Crystal & Space group & Theory & Volume [Å³ per atom] & measured \\
\hline
C11H7O3Re & P-1 & r2SCAN+rVV10 & 11 & volume 11.49 Å³/atom (150 K, diffraction) \\